* (10$\bar{1}$1)-oriented Cu$_4$Pt surface (No. 166), 6.7 Å film: DFT (LDA) average DOS within approximately ±0.2 eV of the Fermi level 0.420 states/eV per atom
* (001)-oriented LaMnSi$_2$ surface (No. 63), 8.0 Å film: DFT-PBEsol average DOS within approximately ±0.2 eV of the Fermi level 0.626 states/eV per atom, DOS spin polarization near E$_F$ -13.78 %, maximum spin magnetic moment on a single atom 2.616 Bohr magnetons
* WGeSi (I4mm), (110) surface, 11.5 Å film: DFT-PBE average DOS within approximately ±0.2 eV of the Fermi level 0.628 states/eV per atom
* (10$\bar{1}$0)-oriented LiMg$_2$ surface (No. 155), 9.5 Å film: DFT-PBE (remark: doubtful) average DOS within approximately ±0.2 eV of the Fermi level 0.484 states/eV per atom
* (010)-oriented CoFe$_3$NiPd surface (No. 38), 3.7 Å film: DFT-PBEsol average DOS within approximately ±0.2 eV of the Fermi level 1.109 states/eV per atom, DOS spin polarization near E$_F$ -72.07 %, maximum spin magnetic moment on a single atom 2.996 Bohr magnetons
* (001)-oriented Al$_2$CuTi$_3$ surface (No. 10), 20.4 Å film: DFT-PBE average DOS within approximately ±0.2 eV of the Fermi level 0.971 states/eV per atom, DOS spin polarization near E$_F$ 2.75 %, maximum spin magnetic moment on a single atom 0.617 Bohr magnetons
* Mo$_2$W, film, in (001) orientation,, about 13 Å thick ({110} on the underlying cubic axes), with Ru for the outermost Mo: PW91 average DOS within approximately ±0.2 eV of the Fermi level 1.153 states/eV per atom
* Mn3Ge (Pm-3m): DFT-PBEsol average DOS within approximately ±0.2 eV of the Fermi level 1.106 states/eV per atom, DOS spin polarization near E$_F$ 64.44 %, maximum spin magnetic moment on a single atom 1.637 Bohr magnetons [observed: ordered moment 0.87 μB (powder, for Mn, saturation magnetisation per Mn)]